First-principles data

orthorhombic BaCr2Ta2O9 [Cmc21] by PBE+U -> V/N 14 Å³ per atom
SbAl3N4 [P-43m] by MACE-MPA-0 (machine-learned potential) -> V/N 13 Å³ per atom
tetragonal NiCu2Zn [P4/mmm], +1.6% uniaxial strain along [110] by PBE -> V/N 12 Å³ per atom; vs measured: unstrained NiCu2Zn (P4/mmm): volume = 12.01 Å³/atom (diffraction)
tetragonal Ba2CaReS6 [I4/m] by PBEsol -> V/N 24 Å³ per atom
Cu2InGaO4 [P-3m1], +1.2% biaxial strain in the (0001) plane by MACE-MPA-0+D3(BJ) (machine-learned potential) -> V/N 13 Å³ per atom
monoclinic PtCu5 [C2/m] by PET-OMAD-S (machine-learned potential) -> V/N 12 Å³ per atom
cubic cadmium sulphide [F-43m] by TPSS -> V/N 26 Å³ per atom; vs measured: volume = 24.81 Å³/atom (diffraction)
monoclinic Ti3Nb2Ru5 [P2/m], -0.8% uniaxial strain along [100] by MACE-MPA-0 (machine-learned potential) -> V/N 15 Å³ per atom
monoclinic Hf2ZrGeO8 [C2/m] by SevenNet-0 (machine-learned potential) (remark: doubtful: it relaxed to a cell whose proportions differ from the given one's by over 8%) -> V/N 11 Å³ per atom
anatase-type ZrO2 [I41/amd] by rigid-ion Morse (force field) -> V/N 14 Å³ per atom; vs measured: ZrO2 (P21/c): volume = 11.72 Å³/atom (diffraction)
SiGe7 [P-43m] by MACE-MPA-0 (machine-learned potential) -> V/N 23 Å³ per atom
orthorhombic In3P2Sb [C2221] by PBEsol -> V/N 29 Å³ per atom
trigonal FeCoNi [P3m1], +0.5% biaxial strain in the (0001) plane by PBE -> V/N 11 Å³ per atom
tetragonal Cd7Sn [P4/mmm] by r²SCAN -> V/N 23 Å³ per atom
monoclinic Sn4SiGe3 [Cm], +3% biaxial strain in the (001) plane by r²SCAN -> V/N 30 Å³ per atom
orthorhombic KBiV2O7 [Pmc21] by PBE+U -> V/N 14 Å³ per atom